Compound, Symmetry, Functional, Remark, Calculated band gap [eV], measured
InTe, No. 194, LDA (VWN), doubtful: the gap is so narrow that the bands may be crossed or inverted, 0.13, "InTe (P63/mmc): band gap 1.8 eV (film, 2 layers, scanning tunnelling spectroscopy)"